First-principles data

[HSE] CuGa2AsTe2 [I-4m2]: calculated electronic band gap = 0.93 eV
[vdW-DF-cx] monoclinic ordered Zr0.5Ti0.5Se2 [P2/m], substitutional W impurity at the Ti site (WTi), 1-in-4 replacement: mean density of states in a window of roughly ±0.4 eV centred on E_F = 0.415 states/eV per atom
[HSE] Hf3SiO8 [Immm]: calculated electronic band gap = 4.40 eV
[HSEsol] CuAgCdSiTe4 [C2] (remark: doubtful: it includes the strain energy of another functional's geometry): energy of mixing ΔE_mix (reference states: Cu2CdSiTe4 and Ag2CdSiTe4, both in space group I-42m) = 0.526 meV/atom
[GGA-PBEsol] HfZrTiSiO8 [I-4]: theoretical density = 6.467 g cm⁻³, mean nearest-neighbour (NN) spacing = 1.817 Å, lattice parameter a = 4.841 Å, unit-cell parameter c = 10.38 Å, average distance between Ti and its 4 nearest neighbours = 1.845 Å, average distance between Si and its 4 nearest neighbours = 1.666 Å
[HSE] Co2PdSi2 [P4/mbm], Ge substituting for Si, 1 in 12: mean density of states in a window of roughly ±0.4 eV centred on E_F = 0.365 states/eV per atom
[v2-sregTM] monoclinic InZr2 [C2/m]: mean density of states in a window of roughly ±0.2 eV centred on E_F = 0.641 states/eV per atom
[r²SCAN] trigonal CrNaSe2 [P-3m1]: lattice parameter a = 3.748 Å, unit-cell parameter c = 6.839 Å
[r²SCAN] scheelite lutetium phosphate, substitutional Ba impurity at the Lu site (BaLu), 1-in-4 replacement: average of the 8 shortest interatomic distances from the doping site = 2.902 Å, atomic volume change ΔΩ/Ω_0 = 32.08 %
[GGA-PBEsol] tetragonal Ir4TaCa2Si3 [P-4m2], neutral Si on the Ir site (SiIr) (site 1 of 3), pure-element reservoirs, 30-atom supercell: formation energy = 1.85 eV
[HSE] Mn2WTa3, (101) thin film, ~12 Å thick ({310} of the parent cubic lattice), outermost Mn replaced by Fe: net magnetic moment μ = 0.19 μB/atom
[PBEsol+DMFT] tetragonal Al4Co3Rh [P4/mmm], neutral Al on the Rh site (AlRh), 32 atoms per supercell: largest lasting magnetic moment of any d shell in the paramagnetic regime = 0.224 μB, max. instantaneous d moment = 1.327 μB
[HSE] tetragonal NiPt4Co3(100) surface [I4/mmm], t_film = 3.8 Å (remark: doubtful: it includes the strain energy of another functional's geometry): surface formation energy = 1.93 J/m2
[HSE] tetragonal Ru7Ge2Si5 [P4/mmm], substitutional Ga impurity at the Si site (GaSi) (site 2 of 3), 20% Ga doping: mean density of states in a window of roughly ±0.4 eV centred on E_F = 0.163 states/eV per atom
[SevenNet-0 (machine-learned potential)] trigonal Ir9NbHf2 [P-3m1]: modulus of rigidity (Hill average) = 60.41 GPa, polycrystalline Young's modulus (Hill) = 169.4 GPa, maximum zone-centre vibrational frequency of the computational cell = 155.0 1/cm, energy of mixing ΔE_mix (reference states: NbIr3 and HfIr3, both in space group Pm-3m) = -9.972 meV/atom, polycrystalline Poisson's ratio ν (Hill average) = 0.402, polycrystalline longitudinal sound velocity = 4.340 km s⁻¹
[GGA-PBEsol] tetragonal AuRhMg2 [P4/mmm]: formation energy per atom = -0.54 eV atom⁻¹
[GGA-PBEsol] HfTiNbMn3 [I4/mmm]: mean atomic volume = 14.0 Å³ per atom
[GGA-PBEsol] rhombohedral Mo3W4(11-20) surface [R3m], t_film = 11.1 Å: surface formation energy = 3.40 J/m2
[HSE] Zn2SiO4 [I-42d]: mean atomic volume = 11.5 Å³ per atom; vs lab value: Zn2SiO4 (R-3): volume 12.46 Å³/atom (diffraction)
[WC] tetragonal SnGa2La5 [I4/mcm], neutral La on the Ga site (LaGa), 32 atoms per supercell: mean density of states in a window of roughly ±0.4 eV centred on E_F = 1.139 states/eV per atom
[PET-OMat-S (machine-learned potential)] Sn3Ge2Si7 [Pm], C substituting for Ge (next to 2 Si and 2 Sn), 1 in 4: ΔE_sub = 1.51 eV
[r²SCAN+SOC] tetragonal Sn6Ru4Ca [I-42m], substitutional Ga impurity at the Sn site (GaSn) (site 1 of 2), 1-in-18 replacement (remark: doubtful: it includes the strain energy of another functional's geometry): ΔE_sub = 0.50 eV
[SevenNet-0 (machine-learned potential)] tetragonal LaCaSe2 [P4/mmm]: formation energy per atom = -1.97 eV atom⁻¹
[rev-vdW-DF2] tetragonal tin ditelluride [I4/mmm], substitutional Bi impurity at the Sn site (BiSn), 1-in-10 replacement: mean density of states in a window of roughly ±0.4 eV centred on E_F = 0.572 states/eV per atom
[rev-vdW-DF2] hexagonal PdHfSi(10-10) surface [P-62m], t_film = 7.6 Å: work function = 4.23 eV
[HSE] rhombohedral Zr3O(10-10) surface [R-3c], t_film = 8.1 Å (remark: doubtful: it includes the strain energy of another functional's geometry): surface formation energy = 1.97 J/m2
[MACE-MPA-0 (machine-learned potential)] V3Se3S [Cm] (remark: doubtful: it relaxed to a cell whose proportions differ from the given one's by over 8%): formation energy per atom = -0.78 eV atom⁻¹
[GGA-PBEsol] monoclinic IrYO4(001) surface [P2_1/c], t_film = 3.6 Å: conduction band minimum below the vacuum level = 4.60 eV
[HSEsol+SOC] BaCu2Si [Pmmn], (010) surface, 13.1 Å film: calculated electronic band gap = 0.00 eV
[HSE12] black zinc diphosphide: calculated largest eigenvalue gap in the neighborhood of the Fermi level = 1.760 eV, calculated HOMO-LUMO gap = 1.760 eV; vs lab value: band gap 1.6 eV (beta, monoclinic, exciton optical spectroscopy)
[HSE] orthorhombic Ti2CaO4 [Cmcm], substitutional Ni impurity at the Ti site (NiTi), 1-in-12 replacement (remark: doubtful: the cell isn't fully relaxed): mean density of states in a window of roughly ±0.4 eV centred on E_F = 0.028 states/eV per atom, degree of spin polarisation around E_F = -23.22 %, net spin magnetic moment per cell = 4 μB, largest single-site spin moment (m_max) = 1.724 μB
[LDA] trigonal Cr3Ti3CN5 [P3m1], neutral Cr-site vacancy (VCr) (site 3 of 3), 48 atoms per supercell (remark: not the ground state): mean density of states in a window of roughly ±0.4 eV centred on E_F = 0.638 states/eV per atom, degree of spin polarisation around E_F = 37.57 %, net spin magnetic moment per cell = 21.64 μB, largest single-site spin moment (m_max) = 2.375 μB